crystal, method, lattice parameter a [Å], measured
cubic Heusler Ni2MnGa, r2SCAN+rVV10, 5.747, "a = 5.825 Å (cubic L2_1 Heusler austenite, powder, neutron diffraction)"